Calculated properties

| compound | space group | system | method | remark | result | experimental value |
|---|---|---|---|---|---|---|
| trigonal BaMnPtO6 | P312, #149 | (11-20) slab, 7.7-Å-thick slab | TASK | doubtful | electron work function 5.71 eV | - |
| tetragonal UPTe | I4/mmm, #139 | - | LDA | - | density of electronic states g(E) within roughly 0.4 eV on either side of the Fermi level 2.092 states/eV per atom; electron spin polarization in an energy window around EF 57.30 %; maximum local spin moment 1.233 μB | ordered moment = 1.4 μB (UGeTe type, for U) |
| K2ZrF6 | C2/c | O substituting for F (5-fold site), 1 in 24 | PBEsol | - | theoretical HOMO-LUMO gap 1.115 eV | - |
| tetragonal ScFeCo2C | P4/mmm, #123 | neutral v_Co center, calculated in a cell of 30 atoms | LDA | - | density of electronic states g(E) within roughly 0.4 eV on either side of the Fermi level 0.865 states/eV per atom; electron spin polarization in an energy window around EF -21.77 %; total spin moment per cell 4.969 μB; maximum local spin moment 0.646 μB | - |
| L12 TaCo3 | - | W_Ta center, 25% W doping | LDA | - | density of electronic states g(E) within roughly 0.4 eV on either side of the Fermi level 1.011 states/eV per atom | - |
| rhombohedral Ba3SeF3 | R-3, #148 | - | CAM-B3LYP | doubtful | theoretical widest DOS gap near the Fermi level EF 3.397 eV | - |
| orthorhombic Au8CdInSb6 | Immm, #71 | - | r²SCAN | - | theoretical band-gap energy 0.00 eV | - |
| hexagonal manganese bromide | P6_3mc, #186 | neutral v_Mn center, calculated in a cell of 24 atoms | r2SCAN-L | - | theoretical widest DOS gap near the Fermi level EF 1.161 eV; theoretical HOMO-LUMO gap 0.000 eV | MnBr2 (P-3m1): band gap = 5.1 eV (film, 2 layers, 1.7 K, scanning tunnelling spectroscopy) |
| BaHfSe3 | Cmcm | - | HLE16 | - | electron effective mass 0.34 m_0 | - |
| trigonal In3Se2S | P3m1, #156 | neutral v_Se center (site 1 of 4), calculated in a cell of 48 atoms | r2SCAN+D3(BJ) | - | avg. 1NN radial relaxation around the defect (+ outward, − inward) -0.253 angstrom; largest displacement of a host atom 0.256 angstrom | - |
| TiTaFeCo | F-43m | neutral Ta-on-Fe antisite, 32-atom cell, from the pure elements | PBEsol | - | ΔEf 1.21 eV | - |
| monoclinic Rh15Ir2Pt19 | Cm, #8 | middle pair | HISS | - | density of electronic states g(E) within roughly 0.4 eV on either side of the Fermi level 0.995 states/eV per atom | - |